First-principles data

formula	symmetry	system	theory	remark	volume [Å³/atom]	measured
In$_{3}$SbP$_{2}$	No. 119	ε$_{biax}$ = -0.5% in the (110) plane	PET-OMat-S (machine-learned potential)	-	29.4	-
grattarolaite (Fe$_{3}$PO$_{7}$)	-	ε$_{biax}$ = -1.2% in the (0001) plane	GGA-PBE	not the ground state	12.2	unstrained Fe3PO7 (R3m): volume 11.54 Å³/atom (diffraction)
Ta$_{2}$WMoC$_{4}$ (tantalum tungsten molybdenum carbide)	No. 38	ε$_{biax}$ = -3% in the (010) plane	r²SCAN	-	10.4	-
SO$_{2}$	No. 92	-	GGA-PBE	doubtful	24.1	SO2 (Aea2): volume 18.45 Å³/atom (143 K, diffraction)